revPBE run on double perovskite Ba2EuSbO6 finished: spin moment of Eu = 5.97 μB
DFT-LDA run on EuAuSb (space group No. 194) finished: formation energy = -0.9 eV per atom
HSE06+D3 run on LiAlSi2O6 (space group C2/c) finished: calculated least direct gap = 7.84 eV
r2SCAN-L run on K3SmAs2S8 (space group No. 15) finished: formation energy = -1.0 eV per atom
PBE0 run on Cs3Sb2Br9 (space group No. 164), structure relaxed with r2SCAN+rVV10 finished: calculated band gap = 3.0 eV; vs expt.: optical gap 2.31 eV (layered vacancy-ordered perovskite, powder, UV-vis reflectance)
r²SCAN run on rhombohedral Bi2Se3 (space group No. 166) finished: lattice constant a = 4.164 Å, lattice constant c = 30.283 Å; vs expt.: a = 4.14, c = 28.701 Å (rhombohedral, 300 K, hexagonal setting, powder XRD)
HSEsol run on EuTiO3 (space group Pm-3m) finished: spin moment of Eu = 6.80 μB
HSE06+D3 run on alpha-GeSe (space group Pnma) (remark: D3 may have made this false) finished: calculated least direct gap = 1.41 eV; vs expt.: smallest direct gap 1.15 eV (single crystal, room-temperature absorption)
RPBE run on K2SO4 (space group Pnma) finished: bulk modulus = 17 GPa
GGA-PBE run on Eu3S4 (space group No. 220) finished: magnetic moment = 2.7 μB per atom
GGA-PBE run on HgF2 (space group Fm-3m) finished: volume = 15 Å³ per atom; vs expt.: volume 14.17 Å³/atom (diffraction)
GGA-PBE run on cubic perovskite KNiF3 finished: bulk modulus = 75 GPa; vs expt.: bulk modulus 85.07 GPa (cubic perovskite, 298 K, adiabatic, from single-crystal elastic constants, ultrasonic pulse)
vdW-DF-cx run on HoMnO3 (space group P63cm) finished: isotropic shear modulus = 72.9 GPa, isotropic Young's modulus = 191 GPa, isotropic Poisson's ratio = 0.310, elastic constant C11 = 223 GPa, elastic constant C12 = 114 GPa, elastic constant C13 = 132 GPa
revPBE+D3 run on CeCu2Si2 (space group No. 139) finished: elastic constant C33 = 221 GPa, elastic constant C44 = 109 GPa, elastic constant C66 = 84.7 GPa
GGA-PBE run on hcp Gd (space group P63/mmc) finished: isotropic shear modulus = 22.4 GPa, isotropic Young's modulus = 55.1 GPa, isotropic Poisson's ratio = 0.232, elastic constant C11 = 67.6 GPa, elastic constant C12 = 22.1 GPa, elastic constant C13 = 14.8 GPa; vs expt.: shear modulus 22.3 GPa (hcp, 293 K), Young's modulus 54.8 GPa (hexagonal), Poisson's ratio 0.259 (α (hcp)), C11 67.25 GPa (295 K, measured values compiled by Hearmon), C12 25.6 GPa (single crystal), C13 21.32 GPa (hexagonal, single crystal, 298 K)
PBEsol, harmonic, on the crystal relaxed again in that run on chalcopyrite CuGaS2 finished: highest phonon at Γ with LO-TO splitting = 381 cm⁻¹
DFT-LDA run on inverse spinel CoGa2O4 (space group No. 74) finished: spin moment of Co = 2.39 μB
HSE run on B1 GdN finished: calculated band gap = 0.0 eV; vs expt.: GdN (Fm-3m): band gap 0.95 eV (film, 95 nm, optical absorption)
revTPSS run on Tl2Te3 (space group No. 9) finished: formation energy = -0.2 eV per atom; vs expt.: Tl2Te3 (C2/c): formation enthalpy -0.187 eV per atom (at 298 K, by electromotive force measurements)
r²SCAN run on hexagonal NbSi2 finished: formation energy = -0.5 eV per atom; vs expt.: formation enthalpy -32.1 kcal/mol (298 K)
G₀W₀@r2SCAN, plus r2SCAN's shift by spin-orbit coupling run on AuTeI (space group P21/c), on the r2SCAN+rVV10 structure finished: calculated least direct gap = 1.45 eV; vs expt.: optical gap 0.9 eV (approximate value, spectral reflectance)
GGA-PBE run on magnesite (MgCO3) finished: bulk modulus = 103 GPa; vs expt.: bulk modulus 107 GPa (calcite structure, powder, 300 K, high-pressure energy-dispersive XRD)
OFR2 run on Al (space group No. 225) finished: volume = 16 Å³ per atom; vs expt.: volume 16.41 Å³/atom (diffraction)
RPBE run on NaV2O5 (space group Pmmn) (remark: in its own antiferromagnetic order) finished: magnetic moment = 0.0 μB per atom
AM05 run on HfB2O5 (space group P21/c) finished: lattice constant a = 4.379 Å, lattice constant b = 6.898 Å, lattice constant c = 8.971 Å, cell angle β = 90.61 degrees; vs expt.: a = 4.384, b = 6.905, c = 8.973 Å (X-ray diffraction, on the paper's own axes)
PBE+D3 run on BiSeI (space group No. 62) finished: calculated least direct gap = 1.48 eV; vs expt.: BiSeI (Pnma): smallest direct gap 1.39 eV (film, room-temperature photoluminescence peak)
optB88-vdW run on ZrCl3 (space group P63/mcm) finished: lattice constant a = 6.345 Å, lattice constant c = 6.048 Å; vs expt.: a = 6.384, c = 6.134 Å (powder, Guinier X-ray diffraction)
BLYP run on NdN (space group Fm-3m) finished: lattice constant a = 5.229 Å; vs expt.: a = 5.15 Å (NaCl type)
B3LYP run on C15 TaCo2 finished: formation energy = 0.0 eV per atom
QSGW with the vertex run on wolframite InTaO4 (space group No. 13), geometry: r2SCAN finished: calculated least direct gap = 6.72 eV
AM05 run on rhombohedral B4C finished: bulk modulus = 232 GPa; vs expt.: bulk modulus 255 GPa
HSE run on BaIn2O4 (space group No. 14) finished: lattice constant a = 10.426 Å, lattice constant b = 5.837 Å, lattice constant c = 14.473 Å, cell angle β = 110.29 degrees